compound & space group & case & theory & remark & result & measured \\
\hline
Sc2GeS5 & C2/c & - & r2SCAN+rVV10 & - & cell volume per atom 20.9 Å^3/atom & - \\
rhombohedral AuNbN2 & R-3m & - & r2SCAN & - & formation energy per atom -0.47 eV/atom & - \\
tr6-CaGe2 & - & - & r2SCAN & - & cell volume per atom 23.4 Å^3/atom & - \\
YNi2C2 & Pm & - & r2SCAN & - & volumetric mass density 6.48 g cm⁻³; E_compound − E_competing phases 45 meV per atom; cohesive energy per atom 6.05 eV/atom; DOS at E_F 0.39 per eV per atom & - \\
orthorhombic W2FeSn & Pmmm & - & r2SCAN & the magnetic order is undecided & magnetization M 0.68 Bohr magnetons per atom & - \\
monoclinic Mn2GaAl(AsO4)4 & C2 & - & HSE06 & - & volumetric mass density 3.41 g cm⁻³; E_compound − E_competing phases 50 meV per atom & - \\
trigonal Cd2PbAs2 & P-3m1 & - & r2SCAN+rVV10 & - & formation energy per atom -0.17 eV/atom & - \\
monoclinic SrSiN2 & P2_1/c & - & HSE06 & - & theoretical minimum direct band gap 4.19 eV & optical gap = 4.2 eV (roughly, at an unstated temperature) \\
TeSeO4 & Pmc21 & - & r2SCAN+rVV10 & - & bulk modulus 38 GPa & - \\
orthorhombic SiP2N4S & Pca2_1 & - & r2SCAN+rVV10 & - & theoretical minimum direct band gap 1.03 eV & - \\
trigonal Mn4Co4Ni & P-3m1 & (11-20) surface plane & r2SCAN & - & E_vac − E_F 4.55 eV & - \\
orthorhombic Mo7B2 & Cmmm & - & r2SCAN & - & theoretical bandgap 0.00 eV & - \\
monoclinic CaMoO3 & P2_1/m & - & r2SCAN+DMFT on the frontier bands at 600 K, paramagnetic & - & E_g from paramagnetic frontier-band DMFT 0.0 eV; paramagnetic-state persistent on-site moment (one Cartesian component) from dynamical mean-field theory on the frontier bands 0.4 μB & - \\
rhombohedral Mg12Bi7Sb & R-3 & - & HSE06 & - & theoretical bandgap 0.74 eV & - \\
CrHf3N3 & P4/mmm & - & r2SCAN & - & magnetization M 0.00 Bohr magnetons per atom & - \\
hexagonal Mn4GaGe & P-6m2 & (10-13) surface plane & r2SCAN & - & surface energy γ 1.40 J/m2 & - \\